First-principles data

compound, symmetry, case, method, result, experiment
Co3NiCu2, "Cm, monoclinic", -2% uniaxial strain along [010], DFT (PBE), mean atomic volume 11.2 A^3/atom, -
In3Ga2AlAs6, P-4m2, "+3.6% uniaxial strain along [100], other dimensions held", PET-OMAD-S+D3(BJ) (machine-learned potential), elastic strain energy 10.48 meV per atom; uniaxial tensile stress (negative in compression) 3.649 GPa, -
Sr2CaTi3O9, "P4/mmm, tetragonal", at 1.5 GPa, DFT (PBEsol), mean atomic volume 11.6 A^3/atom, -
α-quartz GeO2, "P3121, trigonal", -, rigid-ion Morse (force field), mean atomic volume 16.6 A^3/atom, volume 13.53 Å³/atom (diffraction)
GePH6F, -, free-standing 2D crystal, DFT-LDA, calculated VBM–CBM gap 4.08 eV, -
In2PAs, P-4m2, -, B3PW91, calculated minimum direct energy gap 0.824 eV, -
TaNbW2, "P2/m, monoclinic", -, DFT (PBEsol), min. optical phonon freq. at Γ (imag. as negative) 140.5 cm-1, -
LaLuAl2O6, "R32, rhombohedral", +1% uniaxial strain along [0001], DFT (PBEsol), average electron effective mass 1.59 mₑ, -